At the PBEsol level, Rb2HgSe2 (No. 139) (in the K2HgSe2 lattice) shows a mean distance to the nearest neighbour of 2.783 Å and a mean distance from the Rb site to its 5 nearest neighbours of 3.334 Å.

At the LDA level, Ba2Mg3CdSb4 (No. 21) (remark: doubtful: it includes the strain energy of another functional's geometry) shows a formation energy of -0.70 eV per atom.

According to r2SCAN, TaSi (Immm) (remark: doubtful) has a phonon-limited resistivity at 300 K of 27.2 μΩ cm.

According to r2SCAN, strontium dioxide (No. 15) has a volume of 15.0 Å³ per atom. Experimentally, SrO2 (I4/mmm) has a volume of 13.76 Å³/atom (diffraction).

At the r2SCAN level, PdAuAgCu (No. 99) shows a resistivity from phonons at 300 K (in the basal plane) of 2.394 μΩ cm, a resistivity from phonons at 300 K (along c) of 2.226 μΩ cm, an electron-phonon coupling constant λ of 0.105 and an electrons' mean free path at 300 K of 50.41 nm.

According to r2SCAN, RbMg4P2As (P4/mmm) has a volume of 25.1 Å³ per atom.

According to HSE06, TaRuRhGa (No. 216) (in the ZrRuRhGa lattice) (remark: without LO-TO splitting) has a highest zone-center phonon of 172 cm⁻¹.

According to PBEsol, Al3NP2 (P3m1) has an elastic constant C44 of 41.89 GPa, a Poisson's ratio (Hill average) of 0.300, a Vickers hardness (empirical estimate) of 7.117 GPa, a longitudinal speed of sound in a polycrystal of 8.003 km/s, a transverse speed of sound in a polycrystal of 4.275 km/s and an elastic Debye temperature of 554.7 K.

According to r2SCAN, Ge2Si7C (R3m) (remark: without LO-TO splitting) has a highest zone-center phonon of 746 cm⁻¹.

According to HSE06, CaScAu2Ga2 (No. 164) has a formation energy of -0.78 eV per atom.

At the PET-OMAD-S (machine-learned potential) level, B20 cobalt monosilicide shows a bulk modulus of 226 GPa. As measured, it has a bulk modulus of 207 GPa.

According to PBEsol, TaNb2Mn (No. 71) has a volume of 15.7 Å³ per atom.

According to PBEsol, TaNbCo3Cu (No. 160) has a volume of 12.5 Å³ per atom.

According to r2SCAN, Cs2CaO2 (No. 164) (remark: doubtful) has a hole mass (harmonic mean over directions) of 4.416 m_e.

According to vdW-DF2, Zn3CdS2Se2 (No. 8) has a volume of 25.2 Å³ per atom.

According to EAM (force field), Cr3Si-type Ti3Pt ([001], [110] shear strain component = +3%) (remark: without LO-TO splitting) has a highest zone-center phonon of 419 cm⁻¹.

At the PBEsol level, Ta2V3N5 (No. 187) shows a formation energy of -1.30 eV per atom.

According to HSE06, chalcopyrite cadmium germanium diphosphide (No. 122) (biaxially strained by -2% in the (110) plane) has a lattice constant a of 5.748 Å, a lattice constant c of 10.62 Å, a density of 4.678 g/cm³, a mean distance to the nearest neighbour of 2.366 Å, a shortest distance from Ge to its first shell of neighbours of 2.311 Å and a longest distance from Ge to its first shell of neighbours of 2.325 Å. Experiment gives unstrained CdGeP2 (chalcopyrite, I-42d) a = 5.768 Å (298 K) and a density of 4.48 g/cm³.

At the PBEsol+DMFT level, B2 MnPd (No. 221) (biaxially strained by +2% in the (110) plane) (remark: not the ground state) shows a largest lasting moment of a d shell in the paramagnet of 3.997 μB and a largest instantaneous moment of a d shell of 4.071 μB.

At the HSE06 level, LaCuSn (F-43m) shows a density of states within about 0.2 eV of the Fermi level of 0.084 states/eV per atom.

At the PBEsol level, Sr2ScO4 (I4/mmm) (remark: doubtful: the average over energy may be far from the value at the Fermi level itself, and can even change the other way) shows a density of states within about 0.2 eV of the Fermi level of 1.227 states/eV per atom.

At the MACE-MPA-0 (machine-learned potential) level, BaO3 (No. 41) (pressurized to 5 GPa) (remark: doubtful: it relaxed to a cell whose proportions differ from the given one's by over 8%) shows a volume of 16.3 Å³ per atom.

At the MACE-MPA-0 (machine-learned potential) level, IrAl2 (No. 189) shows a formation energy of -0.78 eV per atom.

According to PET-OMat-S (machine-learned potential), LaNiGe (No. 129) has a lowest optical phonon at the zone centre (negative if imaginary) of 55.39 cm⁻¹.

According to r2SCAN, Nb2CN (No. 194) has a density of states within about 0.2 eV of the Fermi level of 0.355 states/eV per atom.

At the HISS level, In3Ga2P2Sb3 (No. 5) (+1.6% biaxial strain in (010), no Poisson relaxation) shows a computed band gap of 1.08 eV.

According to r2SCAN, AlBN2 (R3m) (+1.6% uniaxial strain along [0001]) has a computed band gap of 3.67 eV.

According to mBEEF, ScTiIr2 (Cmmm) has a computed band gap of 0.00 eV.

According to TM, RbK2NaBr4 (P2/m) (on the lattice of RbK2NaI4) has a computed smallest direct gap of 3.832 eV.

At the r2SCAN+D4 level, In3AsS3 (No. 8) (+3% [001] uniaxial strain) shows a computed smallest direct gap of 0.704 eV.

According to r2SCAN+D3(BJ)-ATM, Rb2YScS4 (P2/m) (remark: doubtful) has an electron effective mass of 0.66 electron masses.

At the PET-MAD-S 1.6 (machine-learned potential) level, SrAlGaGe2 (I-4m2) (remark: doubtful: it relaxed to a cell whose proportions differ from the given one's by over 8%) shows a volume of 22.3 Å³ per atom.